DFT results

crystal, space group, case, theory, theoretical band gap E_g [eV], experimental value
KSrRhH6, F-43m, +3% biaxial strain in the (110) plane, RS-DDH, 5.3, -
monoclinic AgF2, P21/c, +0.5% biaxial strain in the (001) plane, DFT-HSE06, 0.0, "unstrained AgF2 (alpha-AgF2, Pbca): band gap = 2.2 eV (ceramic, spectroscopic ellipsometry)"
trigonal F6KNaTi, P312, "+3% biaxial strain in the (10-10) plane, other dimensions held", DD-RSH-CAM, 12.7, -
rhombohedral La2SbSe, R-3m, -, r²SCAN+D3(BJ)-ATM, 0.0, -
LaAl4, I4/mmm, on the lattice of SrAl4, DFT-PBEsol, 0.0, -
Li2PtH6, Fm-3m, -, DFT-HSE06, 3.9, -
rhombohedral Ag3AuS2, R32, -, TPSSh, 1.9, -
rhombohedral CdS3Si, R-3, -, LDA (VWN), 1.2, -
tetragonal HfN6NbTi4, P4/mmm, -, DFT (LDA), 0.0, -
rhombohedral LaPSrTe, R3m, -, DFT-r2SCAN, 1.2, -
Hg2Zn3S2Te3, Imm2, +1% uniaxial strain along [100], DFT-HSE06, 0.8, -
tetragonal AsCu2, P4/nmm, -, optB86b-vdW, 0.0, -
Pd4Au3Al, I4/mmm, -, TM, 0.0, -
cubic Ba2O6PdTi, Fm-3m, on the lattice of Ba2ZrPdO6, DFT-r2SCAN, 0.7, -
trigonal In3N2P, P3m1, +3% uniaxial strain along [11-20], DFT-HSE06, 0.0, -
α-quartz GeO2, P3121, -, r²SCAN+D3(BJ), 4.2, "band gap = 6.6 eV (hexagonal, quartz type)"
tetragonal ScY4, I4/m, on the lattice of La4Sc, WC, 0.0, -
rhombohedral Sc2Se3, R-3, -, DD-r²SCANH+SOC, 1.8, Sc2Se3 (Fddd): band gap = 2.13 eV
rhombohedral AsIMgZn, R-3m, -, HSE06+D3, 1.6, -
rhombohedral Cd5Mg2STe6, R3m, -, B3LYP+SOC, 1.1, -
Al2IBr, C2/m, on the lattice of Ga2IBr, optPBE-vdW, 0.5, -
Ag2InGaO4, Pmma, -, AM05, 0.4, -
triclinic GeI4Si3Te4, P1, -1.5% biaxial strain in the (010) plane, vdW-DF-cx, 0.6, -
RbIrSe2, R-3m, -, DFT-HSE06, 1.9, -
cubic InOSr3, Pm-3m, -, HSE12s+SOC, 0.0, -
Cu2HgBrCl2I, P1, -, DFT-HSE06, 1.8, -
triclinic F2NbS2, P-1, at 4 GPa, DFT (LDA), 1.5, -
orthorhombic ordered LaI2.5Br0.5, Amm2, -, DD-RSH-CAM, 3.3, -
monoclinic Br4Cs2O2Os, C2/m, -, r²SCANh, 2.9, -
tetragonal ordered Ba0.5Ca0.5Te, P4/mmm, -, DFT-HSE06, 2.3, -
rhombohedral NaS, R3m, -, HSEsol, 2.1, -
orthorhombic ordered Al0.5In0.5Sc, Pmmm, -, DFT-HSE06, 0.0, -